With HSE06, we obtain for a Ca-for-Y substitution (17-fold site) in Ag3 Ga8 Y3 (C2/m) (1 out of 6) an average DOS within approximately ±0.4 eV of the Fermi level of 0.189 states/eV per atom. Calculations on N4 O1 Ti8 (P-4m2) with PBEsol yield an average DOS within approximately ±0.4 eV of the Fermi level of 0.593 states/eV per atom. Calculations on neutral antisite Zn on the Ag sublattice in Ag1 Zn1 Zr4 (P4/mmm) (24-atom simulation cell) with BEEF-vdW yield an average DOS within approximately ±0.4 eV of the Fermi level of 0.884 states/eV per atom. With r2SCAN+D3(BJ)-ATM+SOC, we obtain for As5 La8 S3 (R-3m) an average DOS within approximately ±0.4 eV of the Fermi level of 0.333 states/eV per atom. With LAK, we obtain for C6 Ga1 Ge17 Sn12 (Cm) an average DOS within approximately ±0.4 eV of the Fermi level of 0.077 states/eV per atom. With PBEsol, we obtain for Si substituting for O in RuO2 (P42/mnm) (1 in 16) an average DOS within approximately ±0.4 eV of the Fermi level of 0.658 states/eV per atom. With r2SCAN, we obtain for a S-for-C substitution in Ti2AlC MAX phase (1 out of 8) an average DOS within approximately ±0.4 eV of the Fermi level of 0.417 states/eV per atom. Calculations on In substituting for Mn in AlB2-type MnB2 (P6/mmm) (1 in 8) with GAM (remark: doubtful: it relaxed to a cell whose proportions differ from the given one's by over 8%) yield an average DOS within approximately ±0.4 eV of the Fermi level of 0.258 states/eV per atom, a spin polarization near EF of -6.57 %, a total spin moment per cell of 3.804 μ_B and a maximum atom-resolved spin moment of 2.628 μ_B. Calculations on fct CoPt with PBEsol yield an average DOS within approximately ±0.4 eV of the Fermi level of 1.168 states/eV per atom, a spin polarization near EF of -54.15 % and a maximum atom-resolved spin moment of 1.883 μ_B. When it is measured, the ordered moment is 1.7 μB (for Co, on a powder). With vdW-DF-C09, we obtain for Ca1 Cu3 S3 (R-3) an average DOS within approximately ±0.4 eV of the Fermi level of 0.622 states/eV per atom. Calculations on Cu2 Ge1 Se3 (P31m) with vdW-DF yield an average DOS within approximately ±0.4 eV of the Fermi level of 0.475 states/eV per atom. Calculations on Ga substituting for Al in Ni2CuAl (I4/mmm) (1 in 8) with PBEsol yield an average DOS within approximately ±0.4 eV of the Fermi level of 0.407 states/eV per atom. Calculations on a La-for-Y substitution (next to 3 N) in C1 N3 Y8 (R-3m) (1 out of 32) with r2SCAN yield an average DOS within approximately ±0.4 eV of the Fermi level of 0.701 states/eV per atom. With BEEF-vdW, we obtain for ZrPtIn (F-43m) (remark: doubtful: the average over energy may be far from the value at the Fermi level itself, and can even change the other way) an average DOS within approximately ±0.4 eV of the Fermi level of 1.236 states/eV per atom. With r2SCAN+rVV10, we obtain for Al8 Co1 Ti3 (P2/m) an average DOS within approximately ±0.4 eV of the Fermi level of 0.451 states/eV per atom. Calculations on a Sc-for-Zr substitution (13-fold site) in Bi2 Ru1 Zr6 (P31m) (1 out of 18) with r2SCAN yield an average DOS within approximately ±0.4 eV of the Fermi level of 0.830 states/eV per atom.